DFT results

According to PBE+rVV10L, monoclinic V3Te4 (space group C2/m) has a magnetic moment of 0.30 μ_B/atom.
According to PBE+U, tetragonal EuCoNiBi2 (space group P4/nmm) has a magnetic moment of 1.48 μ_B/atom.
According to WC, L12 Fe3Pt (-1.2% biaxial strain in the (001) plane) has a magnetic moment of 2.09 μ_B/atom. Experiment gives unstrained Fe3Pt (Cu3Au (L1_2) type, ordered, Pm-3m) a saturation moment per atom of 2.2 μB (extrapolated to 0 K, magnetization).
At the DFT-PBE level, hexagonal MgCo2 (space group P63/mmc) (spins ferromagnetic) shows a magnetic moment of 0.75 μ_B/atom.
At the DFT-PBEsol level, orthorhombic Re3Co5 (space group Pmm2) (on the lattice of Re3Ru5) (remark: doubtful) shows a magnetic moment of 0.73 μ_B/atom.
According to DFT-r2SCAN, orthorhombic K3MnNiO4 (space group Cmcm) has a magnetic moment of 0.44 μ_B/atom.
At the DFT-PBEsol level, rhombohedral Cs4MnAs2Cl12 (space group R-3m) (-1.5% uniaxial strain along [1-100]) shows a magnetic moment of 0.26 μ_B/atom.
At the DFT-PBEsol level, MnCo7 (space group P4/mmm) (+3% biaxial strain in the (001) plane, other dimensions held) shows a magnetic moment of 1.91 μ_B/atom.
At the WC level, MnCoPdNi (space group Pmmm) shows a magnetic moment of 1.47 μ_B/atom.
According to revPBE, monoclinic Ni3Fe (space group C2/m) (-0.5% biaxial strain in the (001) plane) has a magnetic moment of 1.18 μ_B/atom. In the lab, unstrained Ni3Fe (Pm-3m) shows a saturation moment per atom of 1.183 μB (magnetic induction).
At the rev-vdW-DF2 level, cubic double perovskite Ba2CdOsO6 shows a magnetic moment of 0.20 μ_B/atom.
According to DFT-r2SCAN, orthorhombic NiCoN2Cl2 (space group Amm2) (remark: not the ground state) has a magnetic moment of 0.22 μ_B/atom.
According to DFT-PBE, ferberite (iron(II) tungstate) (space group P2/c) (spins ferromagnetic) has a magnetic moment of 0.67 μ_B/atom.
According to DFT-r2SCAN, tetragonal K2Ni4Zn2O7 (space group P42/mnm) has a magnetic moment of 0.00 μ_B/atom.
According to PBEsol+D3(BJ), trigonal CuCd5O6 (space group P31m) has a magnetic moment of 0.08 μ_B/atom.
At the DFT-PBE level, γ-cobalt(II) orthosilicate (at 8 GPa) shows a magnetic moment of 0.86 μ_B/atom.
At the DFT-PBEsol level, CrFePtNi (space group Pmm2) (-0.75% biaxial strain in the (100) plane) shows a magnetic moment of 0.00 μ_B/atom.
At the DFT-PBEsol level, a freestanding sheet of Fe2PCl (+1% uniaxial strain along a shortest lattice vector) (remark: doubtful: the cells may differ in a second way, such as a distortion that only some of them made, so their differences needn't come from the stated change) shows a magnetic moment of 1.09 μ_B/atom.
At the DFT-PBEsol level, hexagonal Mn9InGa2 (space group P-62m) (+1% biaxial strain in the (0001) plane) (remark: doubtful) shows a magnetic moment of 0.33 μ_B/atom.
At the DFT-HSE06 level, spinel MnIn2O4 shows a magnetic moment of 0.00 μ_B/atom.
At the DFT-PBEsol level, L10 NiFe (space group P4/mmm) shows a magnetic moment of 1.65 μ_B/atom. As measured, Fe0.5Ni0.5 (alloy, Fm-3m) has a saturation moment per atom of 1.69 μB (experimental value quoted from Swartzendruber et al.).
At the DFT-PBEsol level, tetragonal Fe2CoNi (space group P4/mmm) (-2% biaxial strain in the (001) plane) shows a magnetic moment of 1.96 μ_B/atom.
At the DFT-PBEsol level, Mn2FeCo (space group P4/mmm) (+2% uniaxial strain along [001], other dimensions held) shows a magnetic moment of 1.75 μ_B/atom.
According to DFT-PBEsol, tetragonal Sr2RuTiO6 (space group I4/m) has a magnetic moment of 0.20 μ_B/atom.